PET-MAD-S 1.6 (machine-learned potential) run on Au3In (I4/mmm) finished: volume = 19 Å³ per atom; vs experiment: Au3In (Pmmn): volume 17.98 Å³/atom (diffraction)
PET-OMat-S (machine-learned potential) run on Sr3Ca3Zn2 (Pmma) finished: volume = 38 Å³ per atom